Formula; Symmetry; Case; measured; Functional; Remark; Result
Se; P3121; -; smallest direct gap 1.95 eV (at an unstated temperature); DFT (LDA); -; calculated minimum vertical band gap 0.240 eV
trigonal GaAl₂Sb₃; P3m1, No. 156; -; -; PET-MAD-S 1.6 (machine-learned potential); -; V/N 29.3 Å³/atom
monoclinic InPS₂Te₂; C2, No. 5; -; -; DFT (LDA); doubtful: the gap is so narrow that the bands may be crossed or inverted; calculated band gap E_g 0.06 eV
C40 tungsten silicide; -; biaxially strained by +2% in the (112̄0) plane; WSi2 (I4/mmm): highest zone-centre phonon 450 cm⁻¹ (film, Raman scattering); DFT-PBEsol; without LO-TO splitting; highest optical phonon frequency at Γ 407 cm^-1
diamond cubic elemental silicon; Fd3̄m, No. 227; -; volume 20.02 Å³/atom (diffraction); DFT-PBE; -; V/N 20.5 Å³/atom
tetragonal ordered Sn₀.₅Ge₀.₅O₂; I4₁md, No. 109; biaxially strained by -1.5% in the (001) plane; -; DFT-PBEsol; -; "direction-averaged hole mass m_h (harmonic mean) 1.313 m0; strain energy per atom 5.255 meV/atom; average in-plane stress (tensile positive) -4.894 GPa"
BaMnSb2; I4/mmm; +2.4% biaxial strain in the (100) plane, other dimensions held; -; DFT-PBEsol; -; "average nearest-neighbor distance ⟨d_NN⟩ 3.024 Å; minimum first-shell coordination distance d_min of Mn 2.702 Å; longest Mn bond length in the first coordination shell 2.717 Å"
tetragonal K₂OsCl₅Br; I4mm, No. 107; biaxially strained by -1.5% in the (001) plane; -; DFT-PBE; -; calculated band gap E_g 0.00 eV
rhombohedral Bi₂FeAlO₆; R3, No. 146; -; -; DFT-PBEsol; not the ground state; enthalpy of formation -1.72 eV atom⁻¹
tetragonal CoNiZnSn; P4mm, No. 99; biaxially strained by -2.4% in the (001) plane; -; DFT (LDA); -; magnetization M 0.12 μB per atom
monoclinic PbSi₅C₅Sn; Cm, No. 8; -; -; DFT-PBE; -; enthalpy of formation 0.42 eV atom⁻¹
orthorhombic Pb₂AsVO₆; Amm2, No. 38; fixed Pb₂SbVO₆ cell; -; DFT-PBEsol; -; "average nearest-neighbor distance ⟨d_NN⟩ 1.900 Å; avg. NN distance at the As site (6 neighbors) 2.086 Å"
Ca6SnGeO2; P4/mmm; +2.4% biaxial strain in the (001) plane; -; DFT (LDA); -; "strain energy per atom 10.48 meV/atom; average in-plane stress (tensile positive) 3.235 GPa"
monoclinic ordered Si₀.₅Ge₀.₅; Cm, No. 8; -; -; HSE06@PBE; -; calculated minimum vertical band gap 1.406 eV
monoclinic Li₂ScTaSe₄; P2/m, No. 10; -; -; PET-OMAD-S (machine-learned potential); -; "arithmetic mean of the Voigt and Reuss shear moduli 34.94 GPa; Young's modulus (Voigt–Reuss–Hill average) 86.64 GPa"
B20 manganese silicide; -; biaxially strained by -0.8% in the (001) plane; unstrained MnSi (P213): ordered moment 0.4 μB (for Mn, roughly, in the limit of 0 K); DFT-PBE; -; "density of electronic states g(E) within roughly 0.2 eV on either side of the Fermi level 0.614 states/eV per atom; spin polarization near the Fermi level -47.27 %; largest atomic spin magnetic moment 1.007 μ_B"
monoclinic Ga₅AlP₆; Cm, No. 8; +2% biaxial strain in (001), no Poisson relaxation; -; DFT-PBEsol; -; electron effective mass m* 0.15 m0
κ-Fe₃AlC; -; -; -; WC; -; "density of electronic states g(E) within roughly 0.2 eV on either side of the Fermi level 0.882 states/eV per atom; spin polarization near the Fermi level -61.99 %; largest atomic spin magnetic moment 1.047 μ_B"
monoclinic ordered W₀.₅Mo₀.₅S₂; Cm, No. 8; -; W0.5Mo0.5S2 (alloy, P63/mmc): band gap 1.4 eV (photoluminescence at ambient conditions); PBE+D3(BJ); -; calculated band gap E_g 0.84 eV
hexagonal CeAgSn; P6₃mc, No. 186; -; -; PBE+D3; -; largest atomic spin magnetic moment 0.777 μ_B
cubic Co₃RhAl₄; Im3̄m, No. 229; biaxially strained by -2.25% in the (110) plane; -; DFT-PBEsol; -; calculated band gap E_g 0.00 eV
siderite (FeCO3); R-3c; -1.6% biaxial strain in the (0001) plane; -; DFT-PBE; -; magnetization M 0.80 μB per atom
tetragonal Sr₂Mn₂ZnSb₃; I4mm, No. 107; -; -; SevenNet-0 (machine-learned potential); without LO-TO splitting; highest optical phonon frequency at Γ 200 cm^-1
fluorite-type tin(IV) oxide; -; -; SnO2 (P42/mnm): volume 11.91 Å³/atom (diffraction); vdW-DF-C09; -; V/N 11.3 Å³/atom
orthorhombic ordered GaAs₀.₇₅P₀.₂₅; Pmm2, No. 25; -; GaAs0.75P0.25 (alloy, F-43m): band gap 1.72 eV (film, photoluminescence); DFT-PBEsol; -; calculated minimum vertical band gap 0.721 eV
monoclinic Cd₂InVO₆; C2/m, No. 12; -1% uniaxial deformation along [001]; -; MACE-MPA-0 (machine-learned potential); -; "strain energy per atom 0.790 meV/atom; uniaxial stress (+ tensile, − compressive) -2.073 GPa"
monoclinic Sn₈S₃Se₃Te₂; Pm, No. 6; -; -; rev-vdW-DF2; -; direction-averaged hole mass m_h (harmonic mean) 0.321 m0
Ge3SnS2Te2; P4/mmm; at 1.5 GPa; -; DFT-PBEsol; -; V/N 23.6 Å³/atom
Li2CdGeS4; Pmn21; -; band gap 3.15 eV; GLLB-SC; -; calculated band gap E_g 4.10 eV
tetragonal CuGaO₂ (copper(I) gallium oxide); P4mm, No. 99; -; CuGaO2 (rhombohedral delafossite, R-3m): highest zone-centre phonon 729 cm⁻¹ (Raman spectroscopy); PBE+D3(BJ); without LO-TO splitting; highest optical phonon frequency at Γ 512 cm^-1
tetragonal GdNi₉Ge₄; I4/mcm, No. 140; -; -; PBE+U; -; enthalpy of formation -0.39 eV atom⁻¹
monoclinic CoPt₄Ni₃Si₈; Pm, No. 6; -; -; DFT-PBE; -; minimum first-shell coordination distance d_min of Ni 2.251 Å